DFT results

## MoO2 (Pa-3)
DFT-HSE06 results
calculated bandgap energy: 0.00 eV

## NaUSe4 (R-3m)
SevenNet-l3i5 (machine-learned potential) results
remark: doubtful: it relaxed to a cell whose proportions differ from the given one's by over 8%
formation energy: -0.83 eV atom⁻¹

## Sc-Cu compound Sc3Cu4 (I4/mmm), -1.6% isotropic strain within the (001) plane
HISS results
calculated bandgap energy: 0.00 eV

## Mo-Fe-Ni compound Mo5Fe3Ni2 (Cm), P = 10 GPa
DFT-r2SCAN results
DOS near E_F (about ±0.2 eV): 0.834 states/eV per atom
spin polarization P close to the Fermi level: -16.36 %
highest spin moment of any atom: 2.731 μB

## Ca4SnGeSe6 (C2/m)
SevenNet-l3i5 (machine-learned potential) results
K_0: 45 GPa

## CoNiSi2 (P21), +3.6% biaxial strain in the (010) plane
DFT-PBEsol results
strain energy E_s: 29.12 meV per atom
direction-averaged in-plane stress σ_ip (positive for tension): 11.57 GPa

## Pd-Ni-Co-In compound PdNi2CoIn2 (Cmmm)
PET-OMat-S (machine-learned potential) results
lowest Γ-point phonon frequency excluding acoustic modes (imaginary reported as negative): 46.16 cm⁻¹

## LuCoAl2 (Cmcm)
DFT-r2SCAN results
elastic-constant Debye temperature T_D: 369.1 K

## NiZnCl6 (R-3)
PBEsol+DMFT results
calculated bandgap energy: 0.63 eV

## ordered Sr3Al0.5In0.5O (Fm-3m), -1.5% isotropic strain within the (001) plane
PET-MAD-S 1.6 (machine-learned potential) results
strain energy E_s: 3.142 meV per atom
direction-averaged in-plane stress σ_ip (positive for tension): -1.225 GPa

## lithium iodate (LiIO3) (P63), +1% uniaxial strain parallel to [0001]
HSE06@PBE results
calculated bandgap energy: 4.64 eV
lab value: unstrained LiIO3 (P63): band gap 4.43 eV (experimental indirect gap at room temperature)

## La2Mo2C3 (C2/m), +1.5% biaxial strain in the (100) plane
optB88-vdW results
remark: doubtful: the average over energy may be far from the value at the Fermi level itself, and can even change the other way
DOS near E_F (about ±0.2 eV): 0.428 states/eV per atom